Calculated properties

r²SCAN predicts that orthorhombic NiCuSb2 [Pmma] has an enthalpy of formation of -0.1 eV per atom.
r²SCAN gives hexagonal Mg2BiN [P63/mmc] an enthalpy of formation of -0.6 eV per atom.
r²SCAN gives monoclinic Ba5SnTa36O96 [C2] an enthalpy of formation of -3.1 eV per atom.
r2SCAN+rVV10 gives Sc4C2Cl5 [C2/m] an enthalpy of formation of -1.8 eV per atom.
r2SCAN+rVV10 gives rhombohedral InSiSe3 [R-3] an enthalpy of formation of -0.6 eV per atom.
r²SCAN gives orthorhombic K2Ag2GeSe4 [Fddd] an enthalpy of formation of -0.7 eV per atom.
r²SCAN predicts that lutetium orthoaluminate perovskite has an enthalpy of formation of -3.6 eV per atom.
Measurements on SnTe (Fm-3m) find a formation enthalpy of -59.4 kJ/mol. optB86b-vdW gives orthorhombic tin monotelluride [Pnma] an enthalpy of formation of -0.3 eV per atom.
r2SCAN+rVV10 gives BeSnAsP [Cc] an enthalpy of formation of -0.3 eV per atom.
r²SCAN gives trigonal Al72SbO72N23 [P3m1] an enthalpy of formation of -2.7 eV per atom.
r²SCAN gives monoclinic Y3Ni19B10 [C2/m] an enthalpy of formation of -0.4 eV per atom.
r²SCAN gives monoclinic Y2PtGa3 [Cm] an enthalpy of formation of -1.0 eV per atom.
r²SCAN predicts that rhombohedral CaGeN [R-3m] has an enthalpy of formation of -0.7 eV per atom.
r2SCAN+rVV10 predicts that orthorhombic Zr8N8HI8 [Pmm2] has an enthalpy of formation of -1.6 eV per atom.
r²SCAN predicts that tetragonal Ba8AuTa7O16N8 [P4mm] has an enthalpy of formation of -2.3 eV per atom.
When W18O49 (P2/m) is measured, the formation enthalpy is -13800 kJ/mol (monoclinic). r²SCAN gives monoclinic purple tungsten oxide an enthalpy of formation of -2.3 eV per atom.
HSE06+D3 predicts that monoclinic In2GeSe4 [C2/m] has an enthalpy of formation of -0.5 eV per atom.
r²SCAN gives cubic Zr26IrP27 [Fm-3m] an enthalpy of formation of -1.4 eV per atom.
r²SCAN gives hexagonal close-packed molybdenum an enthalpy of formation of 0.5 eV per atom.
r²SCAN predicts that trigonal Li2CuGa3 [P3m1] has an enthalpy of formation of -0.2 eV per atom.
In the lab, Sr2NiMoO6 (I4/m) shows a formation enthalpy of -2418 kJ/mol, or -2.506 eV/atom (powder, 298.15 K, drop solution calorimetry). r2SCAN+U predicts that tetragonal strontium nickel molybdate [I4/m] has an enthalpy of formation of -2.5 eV per atom.
r²SCAN gives jagüéite (Cu2Pd3Se4) an enthalpy of formation of -0.3 eV per atom.
r²SCAN predicts that hexagonal Nb36Ga17GeC18 [P-6m2] has an enthalpy of formation of -0.6 eV per atom.
r2SCAN+D4 predicts that trigonal As3Te2Se [P-3m1] has an enthalpy of formation of 0.0 eV per atom.
r2SCAN+rVV10 predicts that Zr3Pd4 [R-3] has an enthalpy of formation of -0.7 eV per atom.
r²SCAN gives NbFeB [P-62m] an enthalpy of formation of -0.5 eV per atom.
HSE06+D3 gives Zn2C8O8N12H20BrCl3 [P1] an enthalpy of formation of -0.7 eV per atom.
Experiment gives K2O2 (Cmce) a formation enthalpy of -493.7 kJ/mol (single crystal, 298 K). r²SCAN gives orthorhombic dipotassium peroxide [Cmce] (no spin) an enthalpy of formation of -1.2 eV per atom.
r2SCAN+rVV10 gives MgBiSb [P4/nmm] an enthalpy of formation of 0.1 eV per atom.
r²SCAN predicts that orthorhombic TbCuGa2 [Cmcm] has an enthalpy of formation of -0.6 eV per atom.
HSE gives tetragonal AgZn2InS4 [I-42m] an enthalpy of formation of -0.8 eV per atom.
Measurements on Sm2S3 (phase not stated) find a formation enthalpy of -1058 kJ/mol (298.15 K). r²SCAN gives α-samarium sesquisulfide [Pnma] an enthalpy of formation of -2.4 eV per atom.